[HSE06+D3] CClF3 in Cmc21, at 4 GPa (remark: without LO-TO splitting): highest optical phonon frequency at Γ = 1212 cm⁻¹
[SOGGA] C10H12Cl2AgN4O2 in P-1 (remark: doubtful: the average over energy may be far from the value at the Fermi level itself, and can even change the other way): density of states N(E) averaged over approximately E_F ± 0.4 eV = 0.088 states/eV per atom
[HSE06+D3] C6H4Br2S in P21/c, at 0.5 GPa: V/N = 14.2 Å³ per atom; vs observed: C6H4Br2S (P21/c) at ambient pressure: volume = 14.62 Å³/atom (173 K, diffraction)
[rMS-RPBEl] W4S4Te3Se in Cm, -1.6% uniaxial strain along [010]: theoretical energy gap = 0.00 eV
[r2SCAN meta-GGA] PtNiCu2Al6 intermetallic in P3m1, no. 156: density of states N(E) averaged over approximately E_F ± 0.2 eV = 0.182 states/eV per atom
[WC] matlockite-type BaFBr: orientationally averaged effective hole mass (harmonic average) = 1.058 m0
[r2SCAN meta-GGA] Cu2CdSiS4 in Aem2, no. 39: V/N = 19.5 Å³ per atom; vs observed: Cu2CdSiS4 (Pmn21): volume = 19.24 Å³/atom (diffraction)
[M05-2X] CsNa2As in R-3m: theoretical energy gap = 2.40 eV
[MACE-MPA-0 (machine-learned potential)] yttrium palladium telluride YPd5Te in P4/mmm, no. 123: formation enthalpy = -0.64 eV/atom
[DFT (PBEsol)] palladium platinum sulfide Pd4PtS in C2/m, no. 12 (remark: without LO-TO splitting): highest optical phonon frequency at Γ = 313 cm⁻¹
[DFT (PBEsol)] AsAlNSb in P3m1, no. 156 (remark: doubtful: the cell is unstable against strain in DFT): second-order elastic constant C11 = -152.6 GPa, second-order elastic constant C12 = 301.0 GPa, second-order elastic constant C13 = 50.50 GPa, second-order elastic constant C33 = 116.0 GPa, second-order elastic constant C44 = 10.45 GPa
[GAM] Nb7In intermetallic in Cmmm, no. 65, at 3 GPa: density of states N(E) averaged over approximately E_F ± 0.2 eV = 0.902 states/eV per atom